Calculated properties

Calculations on AlIn2NSb2 (space group No. 156) with GGA-PBEsol yield an electronic density of states near the Fermi level (within about 0.2 eV) of 0.216 states/eV per atom.

With GGA-PBEsol, we obtain for yttrium trifluoride (YF3) (space group No. 167) a calculated Eg (direct) of 7.326 eV.

With r2SCAN+D3(BJ), we obtain for ordered Ge0.5Si1.5C3 (space group No. 8) (-1.2% (010) biaxial strain) an electronic density of states near the Fermi level (within about 0.2 eV) of 0.062 states/eV per atom.

Calculations on PtRu (space group No. 166) with GGA-PBEsol yield a calculated band-gap energy of 0.0 eV.

With GGA-PBE, we obtain for AuCoCu (space group No. 156) (at a pressure of 10 GPa) a magnetization M of 0.0 μB per atom.

Calculations on Cd2Te3Zn (space group No. 44) (+1.5% axial strain along [001] at fixed cross-section) with MACE-MPA-0 (machine-learned potential) yield a total energy per atom referenced to zero strain of 1.168 meV atom⁻¹ and an applied uniaxial stress (σ > 0 for tension) of 0.724 GPa.

Calculations on In2GaAlO6 (space group P-6m2) (-4.5% biaxial strain in the (0001) plane) with DFT-LDA yield a V/N of 10 Å³ per atom.

With MS2, we obtain for GeHfO8Si2 (space group No. 119) a conduction-band effective mass of 0.37 mₑ.

Calculations on InN6ScY4 (space group No. 187) with MACE-MPA-0 (machine-learned potential) yield a V/N of 16 Å³ per atom.

Calculations on a nanosheet of FeSe2Te2V (constrained to the FeVS2Te2 lattice) with GGA-PBE (remark: doubtful) yield an electronic density of states near the Fermi level (within about 0.2 eV) of 0.376 states/eV per atom.

Calculations on ordered Sc0.8Ga0.2N (space group No. 139) with PET-OMAD-S (machine-learned potential) yield an elastic stiffness constant C44 of 162.1 GPa, a VRH Poisson's ratio of 0.187, a polycrystalline P-wave velocity of 9.038 km s⁻¹, a vt (polycrystal) of 5.609 km s⁻¹ and a ΘD (elastic) of 831.6 K.

With WC, we obtain for BrCs2F (space group No. 225) (remark: doubtful: the cell is unstable against strain in DFT) an elastic stiffness constant C11 of 36.34 GPa, an elastic stiffness constant C12 of 5.13 GPa and an elastic stiffness constant C44 of -37.60 GPa.

Calculations on B4N3P (space group Cm) with PET-OMat-S (machine-learned potential) yield a bulk elastic modulus of 272 GPa.

Calculations on Ag5CuSn2 (space group No. 25) (-0.5% [010] uniaxial strain) with PW91 yield a V/N of 19 Å³ per atom.

Calculations on ErZrC4 (space group Pmmm) with r2SCAN meta-GGA yield a magnetization M of 0.5 μB per atom.

Calculations on Co3Al (space group P-3m1) (-3% uniaxial strain along [11-20]) with GGA-PBE yield a V/N of 11 Å³ per atom.

Calculations on LaTiO2Se (space group P4/mmm) with DFT-LDA yield an electronic density of states near the Fermi level (within about 0.2 eV) of 0.396 states/eV per atom.

With GGA-PBE, we obtain for HfNbO8V2 (space group No. 12) (magnetic moments reversed on every other (110) plane) (remark: doubtful) an electronic density of states near the Fermi level (within about 0.4 eV) of 0.566 states/eV per atom and an electron spin polarization in an energy window around EF of 5.74 %.

Calculations on Ga4SeS3 (space group Pm) with GGA-PBEsol (remark: doubtful) yield a V/N of 23 Å³ per atom.

Calculations on HfO6SiZr (space group No. 156) with GGA-PBEsol (remark: doubtful) yield a harmonic average of the effective mass of holes over crystal directions of 1.324 mₑ.

With PET-OMat-S+D3(BJ) (machine-learned potential), we obtain for CuAu-ordered GaAs0.5P0.5 ((001) biaxial strain, ε∥ = -4.5%, ε⊥ = 0) a total energy per atom referenced to zero strain of 50.67 meV atom⁻¹ and a mean in-plane normal stress in the tension-positive convention of -9.316 GPa.

With GGA-PBEsol, we obtain for ordered Mg0.5Zn0.5O (space group No. 8) (ordered Cm structure with 50% unlike-atom pairs) a ρ of 4.261 g/cm3, a ⟨dNN⟩ of 1.968 Å, an a-axis lattice constant of 11.76 Å, a b-axis lattice constant of 3.270 Å, a length of lattice vector c of 7.621 Å and an interaxial angle β in the conventional cell of 103.8 °.

Calculations on Ca2FeSbO6 (space group P21/m) with r2SCAN meta-GGA yield a largest atomic spin magnetic moment of 4.080 μB.

Calculations on AuSn2 (space group No. 225) with WC yield a V/N of 25 Å³ per atom. Experiment gives AuSn2 (Pbca) a volume of 23.72 Å³/atom (diffraction).

With DFT-LDA, we obtain for INPb2 (space group No. 166) a lowest Γ-point phonon frequency excluding acoustic modes (imaginary reported as negative) of 32.06 1/cm.

With GGA-PBEsol, we obtain for Ge3Si5 (space group Pmm2) (+4.5% biaxial strain in the (001) plane, other dimensions held) (remark: without LO-TO splitting) a top zone-centre optical mode of 427 1/cm.

With HSE06 hybrid DFT, we obtain for Al2PAs (space group P-4m2) a calculated Eg (direct) of 2.186 eV.

With GGA-PBE, we obtain for Fe6Ni5Pt (space group No. 123) (-0.8% [110] uniaxial strain) a magnetization M of 1.6 μB per atom.

With DFT-LDA, we obtain for vacancy-ordered double perovskite caesium hexachloroplatinate (space group No. 225) a calculated band-gap energy of 1.7 eV. Measurements on it find an optical gap of 2.16 eV (powder).

Calculations on CoLi3Mn2O6 (space group No. 1) with PBE+U yield a V/N of 9 Å³ per atom.

Calculations on Fe2SiO4 (space group Pnma) with PBE+U yield a largest atomic spin magnetic moment of 3.750 μB. When Fe2SiO4 (Pnma) is measured, the ordered moment is 3.88 μB (fayalite, for Fe, 10 K, M1 site, canted, neutron diffraction).

Calculations on Ti3VSi2Ge2 (space group Pmmm) (at 8 GPa) with GGA-PBE yield an electronic density of states near the Fermi level (within about 0.2 eV) of 0.641 states/eV per atom.